Calculated properties

optB88-vdW gives NaLi₃Ta₂Nb₂O₁₂ (Cm) a calculated minimum vertical band gap of 3.522 eV.

LDA predicts that TiSi₂O₆ (C2) has a calculated minimum vertical band gap of 4.159 eV.

HSE06@PBE predicts that phenacite-type Ge₃N₄ (initial space group P63/m) has a calculated minimum vertical band gap of 3.629 eV.

RPBE gives ZnTe (P63mc) (started as P63mc (form 1)) a calculated minimum vertical band gap of 1.479 eV. As measured, ZnTe (F-43m) has a band gap of 2.26 eV.

WC gives Cd₃Se₂Te (Cmc2₁) a calculated minimum vertical band gap of 0.181 eV.

PBE0@PBE gives Ta₃NbO₁₀ (tantalum niobium oxide) (Pm) (-3.6% biaxial strain parallel to (001), zero out-of-plane strain) a calculated minimum vertical band gap of 5.573 eV.

PBE0 gives Ga₃Al₂Sb₅ (gallium aluminum antimonide) (R3m) a calculated minimum vertical band gap of 1.288 eV. In experiments on Al0.4Ga0.6Sb (alloy, F-43m), the band gap is 1.16 eV (300 K, cast ingot, p-type 8.6e17 to 2.8e18 cm-3, optical).

HSEsol predicts that Al₂PAs (Pmn2₁) has a calculated minimum vertical band gap of 2.311 eV.

HSE06@PBE gives CsInCl₄ (cesium indium chloride) (P4₂/nmc) a calculated minimum vertical band gap of 5.242 eV.

PBE0@PBE gives In₂GaAlS₆ (indium gallium aluminum sulfide) (R3) a calculated minimum vertical band gap of 2.369 eV.

HSE06@PBE predicts that alpha-CaH₂ (-2.4% biaxial strain parallel to (010), zero out-of-plane strain) has a calculated minimum vertical band gap of 5.067 eV.

HSE06 gives wurtzite AlAs (P6₃mc) a calculated minimum vertical band gap of 2.393 eV. Measurements on AlAs (F-43m) find a smallest direct gap of 3.13 eV.

revTPSS gives orthorhombic MgSiN2 (Pna21) (+3% uniaxial strain along [100]) a calculated minimum vertical band gap of 4.356 eV. In experiments on MgSiN2 (Pna21), the smallest direct gap is 6.35 eV (film, optical transmittance).

PBE+D3(BJ) predicts that Ge₃Si₃N₈ (R3̄m) (-2.4% axial strain in the [0001] direction) has a calculated minimum vertical band gap of 2.719 eV.

r2SCAN predicts that HfTi₃O₈ (hafnium titanium oxide) (Cm) has a calculated minimum vertical band gap of 3.381 eV.

PBEsol predicts that RbBrF₆ (R3̄) has a calculated minimum vertical band gap of 4.034 eV.

HSE06@PBE predicts that Cd₂ZnS₂Se (P3m1) (+1.2% axial strain in the [112̄0] direction) has a calculated minimum vertical band gap of 1.881 eV.

HSE06 gives GaAlAsSb (I2₁2₁2₁) a calculated minimum vertical band gap of 1.503 eV.

PBE predicts that berlinite AlPO₄ ([11̄00], [112̄0] shear strain component = +2.4%) has a calculated minimum vertical band gap of 5.696 eV.

PBEsol predicts that Ba2SO (P4/mmm) has a calculated minimum vertical band gap of 1.535 eV.

r2SCAN+D3(BJ) predicts that Mo₂S₃Se (P3m1) (under 1.5 GPa pressure) has a calculated minimum vertical band gap of 1.388 eV.

HSE06@PBE predicts that Ba₃GeS₄ (Pm3̄m) (remark: doubtful: the k-mesh, or the interpolation on it, may be too coarse) has a calculated minimum vertical band gap of 1.936 eV.

GW (G0W0 from PBE) predicts that GeSiO₄ (P4̄2₁m) has a calculated minimum vertical band gap of 4.992 eV.

PBE gives Ge₅Si₃ (P3m1) a calculated minimum vertical band gap of 0.314 eV.